Q: What does r²SCAN + spin-orbit coupling give for Sc3Fe2Ga6 [Pnma]?
A: The magnetocrystalline anisotropy energy per unit volume is 0.11 MJ/m³ and the MAE is 0.059 meV per magnetic atom.

Task: estimate the hybrid DFT (HSE06) result for Ni on W's site in WMoSe4 [P-6m2].
Answer: (0/1−) thermodynamic transition level below the conduction band edge 0.60 eV

Q: What does r²SCAN with HSE06 band edges give for S on N's site in SrC2O2N2 [R3c] (site 18b at 0.02 0.12 0.64, in equilibrium with the phases into which the crystal would decompose)?
A: The defect formation energy of the +1 charge state for EF at the valence band edge is 0.41 eV.

Q: What does DFT (r2SCAN) give for the 197Au Mössbauer spectrum of La2Pd3AuSb4 [P-4m2]?
A: The Mössbauer quadrupole splitting of gold is -0.67 mm/s, the principal component of the electric field gradient at the gold site is -6.35 ×10²¹ V/m² and the EFG asymmetry (Au) is 0.00.

Task: estimate the r²SCAN + spin-orbit coupling result for Al₂Pd₉V [P4/mmm, #123].
Answer: orbital magnetic moment of vanadium with spins along c 0.013 μB and orbital contribution to the V magnetic moment with spins oriented along the a axis 0.011 μB

Task: estimate the r²SCAN + spin-orbit coupling result for Cu₂Ni₁₅Sr₂ [R3̄m, #166].
Answer: orbital magnetic moment of strontium with spins along c -0.002 μB and orbital contribution to the Sr magnetic moment with spins oriented along the a axis -0.001 μB

In the lab, LiI (Fm-3m) shows a zone-centre TO phonon of 144 cm⁻¹ (NaCl structure).
Q: What does BEEF-vdW give for LiI [Fm-3m]?
A: The zone-centre transverse optical phonon frequency is 108 cm^-1.

Task: estimate the DFT (r2SCAN) result for Mo12PtSi3 [Pmmm].
Answer: principal component of the electric field gradient at the platinum site 2.23 ×10²¹ V/m² and EFG asymmetry (Pt) 0.01

Task: estimate the DFT (r2SCAN) result for CaLa2Co [R3m].
Answer: ρλ product along the least favorable axis 36.8 ×10⁻¹⁶ Ω m²

Task: estimate the DFT (r2SCAN) result for Sn₂Ga₂In₅ [C2/m, #12].
Answer: distance to the convex hull 71 meV atom⁻¹

Task: estimate the DFT (r2SCAN) result for Ga₂Pt₂MgBa [P3̄m1, #164].
Answer: principal component of the electric field gradient at the platinum site 15.2 ×10²¹ V/m² and EFG asymmetry (Pt) 0.00

Task: estimate the r²SCAN+rVV10 result for CuIn2PSe2 [I-4m2].
Answer: root-mean-square displacement of Cu along one axis at 298 K 0.142 Å, root-mean-square displacement of In along one axis at 298 K 0.113 Å, root-mean-square displacement of P along one axis at 298 K 0.108 Å and root-mean-square displacement of Se along one axis at 298 K 0.108 Å

Q: What does DFT (r2SCAN) give for Mn₃As [I4/mmm, #139]?
A: The manganese 3d occupation number per atom is 5.7, the occupied Mn 3d band center relative to the Fermi level is -2.97 eV, the arsenic 4s occupation number per atom is 1.7, the occupied As 4s band center relative to the Fermi level is -12.39 eV, the arsenic 4p occupation number per atom is 4.1 and the occupied As 4p band center relative to the Fermi level is -4.94 eV.

Q: What does r²SCAN + spin-orbit coupling give for Mn3RhPd12 [P4/mmm]?
A: The orbital magnetic moment of rhodium with spins along c is 0.113 μB and the orbital contribution to the Rh magnetic moment with spins oriented along the a axis is 0.138 μB.

Q: What does r²SCAN + spin-orbit coupling give for Co₆MnTi₅ [Cmmm, #65]?
A: The magnetocrystalline anisotropy energy per unit volume is 0.011 MJ/m³, the MAE is 0.0016 meV per magnetic atom, the μ₀H_a is 0.044 T, the magnetic hardness parameter √(K/(μ₀M_s²)) is 0.18 and the theoretical limit of the magnetic energy product (BH)_max is 21 kJ/m³.

Task: estimate the r²SCAN+rVV10 result for Nd2(C3H2O6)3·6H2O [R32].
Answer: root-mean-square displacement of Nd along one axis at 298 K 0.090 Å, root-mean-square displacement of H along one axis at 298 K 0.186 Å, root-mean-square displacement of C along one axis at 298 K 0.107 Å and root-mean-square displacement of O along one axis at 298 K 0.150 Å

Q: What does DFT (r2SCAN) give for Ca3In11 [Immm]?
A: The distance to the convex hull is 41 meV atom⁻¹.

Q: What does r²SCAN+rVV10 give for Immm V3B4(001) on Fm-3m CoO(100) (remark: this method failed a lab check: work of separation)?
A: The ideal work of separation (W_sep) is 5.15 J/m^2.

Task: estimate the r²SCAN+U+rVV10 result for NiHg₂K₂Br₈ [C2/m, #12].
Answer: atomic volume 29.6 Å^3/atom

Q: What does DFT (r2SCAN) give for Sr2TcH6 [Fm-3m]?
A: The energy separation between the spin-up and spin-down valence band maxima is 0.40 eV and the conduction band edge splitting ΔEc between spin channels is 1.57 eV.

Task: estimate the DFT (r2SCAN) result for AlBa₂Ge [P2₁/m, #11].
Answer: modulus of the germanium nuclear quadrupole coupling e²Qq/h 15.1 MHz and maximum germanium nuclear quadrupole resonance (NQR) frequency 2.44 MHz

Q: What does r²SCAN+rVV10 with HSE06 band edges give for the rutile IrO₂(110)/rhombohedral GeSb₂Te₄(0001) interface (remark: this method failed a lab check: a barrier's change between two metals on one substrate)?
A: The electron barrier height is 0.12 eV and the hole barrier height is 0.00 eV.

Task: estimate the DFT (r2SCAN) result for the 197Au Mössbauer spectrum of AuPt₂B [R3m, #160].
Answer: Mössbauer quadrupole splitting of gold -1.91 mm/s, principal component of the electric field gradient at the gold site -18.0 ×10²¹ V/m² and EFG asymmetry (Au) 0.00

Task: estimate the hybrid DFT (HSE06) result for interstitial P in black P [Cmce, #64] (remark: further charges may be stable).
Answer: (0/1−) thermodynamic transition level below the conduction band edge 0.51 eV

Q: What does r²SCAN with HSE06 band edges give for W on Ta's site in Sr2YTaO6 [P21/c] (in the growth that favours it most) (remark: further charges may be stable)?
A: The defect formation energy E^f for a mid-gap Fermi level is -0.95 eV.

Q: What does DFT (r2SCAN) give for LaCeCu2O2S2 [P4mm]?
A: The sulfur 3p occupation number per atom is 4.9 and the VBM-referenced center of mass of the occupied S 3p partial DOS is -5.09 eV.

Q: What does r²SCAN + spin-orbit coupling give for Ga₂RuNi₉ [P4/mmm, #123]?
A: The orbital magnetic moment of ruthenium with spins along c is 0.057 μB and the orbital contribution to the Ru magnetic moment with spins oriented along the a axis is 0.053 μB.

Q: What does DFT (r2SCAN) give for the 197Au Mössbauer spectrum of IrAuS₂ [C2/c, #15]?
A: The Mössbauer quadrupole splitting of gold is -4.07 mm/s, the principal component of the electric field gradient at the gold site is -38.1 ×10²¹ V/m² and the EFG asymmetry (Au) is 0.20.

Q: What does DFT (r2SCAN) give for Al₂MgSiN₄ [I4̄2m, #121] (remark: signs depend on the cell's orientation)?
A: The Pockels coefficient r63 is -0.80 pm/V and the Pockels coefficient r41 is -0.58 pm/V.

Task: estimate the hybrid DFT (HSE06) result for Se on In's site in Cu2InBSe4 [I-4].
Answer: (2−/3−) thermodynamic transition level above the valence band edge 1.58 eV and (2−/3−) thermodynamic transition level below the conduction band edge 0.13 eV

Task: estimate the r²SCAN + spin-orbit coupling result for Rh₃FeHf₄ [P4/mmm, #123].
Answer: magnetocrystalline anisotropy energy per unit volume 0.058 MJ/m³ and MAE 0.049 meV per magnetic atom

When MnBiO3 (C2/c) is measured, the saturation moment per atom is 0.784 μB (monoclinic distorted perovskite, magnetization).
Q: What does hybrid DFT (HSE06) give for monoclinic perovskite MnBiO₃ [C2/c, #15]?
A: The net magnetization is 0.80 μB/atom.